C5H13ClN2O2S (P21/m): theory against experiment

Volume
- calculated, r2SCAN+rVV10: 8.71 Å³/atom
- lab: 8.97 Å³/atom (100 K, diffraction)